Simulation summary

Formula, Space group, System, Functional, Remark, Result, expt.
TiNbWPb, "I4/mmm, #139", -, DFT-r2SCAN, -, bulk modulus B_0 106 GPa, -
Sr2MgOsSi2, P4/nmm, -, DFT-PBEsol, -, magnetic moment per atom 0.0 μ_B/atom, -
K3Bi3Se4S2, "P-3m1, #164", "neutral Bi-site vacancy, Bi-rich", DFT-r2SCAN, -, formation energy E_f 3.5 eV, -
ordered Ba0.1Ca0.9Ir2, "R-3m, #166", -, DFT-r2SCAN, -, E_form -0.5 eV per atom, -
MgZnSnO4, "Imma, #74", -, DFT-HSE06, -, calculated E_g 3.9 eV, -
KCaLaF6, "Cmcm, #63", -, DFT-HSE06, -, calculated E_g 9.1 eV, -
RbMgAlP2, "P2_1/c, #14", -, DFT-r2SCAN, -, atomic volume 25 Å³ per atom, -
AgV2O6, "P-1, #2", "species: CO, start: crystal", r2SCAN+U, the crystal is unstable, exothermicity of the CO uptake reaction 3.72 eV per molecule, -
2H-VSe2, -, -, r2SCAN+rVV10, -, bulk modulus B_0 42 GPa, "VSe2 (1T trigonal, P-3m1): bulk modulus = 46.5 GPa (300 K, high-pressure powder x-ray diffraction)"
Ta2NiRhB2 (0 0 1), "Pmn2_1, #31", no spin, DFT-r2SCAN, -, E_surf 3.0 J/m2, -
rhombohedral GaF3, -, -, optB86b-vdW, -, atomic volume 12 Å³ per atom, "volume = 11.77 Å³/atom (293 K, diffraction)"
MgV2O5, Cmcm, -, r2SCAN+U+rVV10, -, E_form -2.6 eV per atom, -